Calculated properties

SevenNet-0 (machine-learned potential) run on ordered Ba₀.₅Sr₁.₅Zn (P4mm) (remark: without LO-TO splitting) finished: highest phonon wavenumber at q = 0 (without LO–TO splitting) = 98 cm⁻¹
HSEsol run on Cd₃In (Pm3̄m) (remark: without LO-TO splitting) finished: highest phonon wavenumber at q = 0 (without LO–TO splitting) = 122 cm⁻¹
PET-MAD-S 1.6+D3(BJ) (machine-learned potential) run on In5NP2As2 (R3m), at 2 GPa (remark: without LO-TO splitting) finished: highest phonon wavenumber at q = 0 (without LO–TO splitting) = 538 cm⁻¹
HSE12s run on hexagonal molybdenum monophosphide, +4.5% shear strain between [0001] and [11-20] (remark: without LO-TO splitting) finished: highest phonon wavenumber at q = 0 (without LO–TO splitting) = 468 cm⁻¹; vs measured: unstrained MoP (P-6m2): highest zone-centre phonon = 409 cm⁻¹ (single crystal, Raman at room temperature)
HSE06+D3 run on Bi₂OS₂ (P4/nmm) (remark: without LO-TO splitting) finished: highest phonon wavenumber at q = 0 (without LO–TO splitting) = 497 cm⁻¹
HSE06 run on CaIn₂SnO₆ (R3), at 6 GPa (remark: without LO-TO splitting) finished: highest phonon wavenumber at q = 0 (without LO–TO splitting) = 659 cm⁻¹
SOGGA run on CuAg (P6/mmm) (remark: without LO-TO splitting) finished: highest phonon wavenumber at q = 0 (without LO–TO splitting) = 263 cm⁻¹
r2SCAN run on CuPt₄ (I4/m) (remark: without LO-TO splitting) finished: highest phonon wavenumber at q = 0 (without LO–TO splitting) = 182 cm⁻¹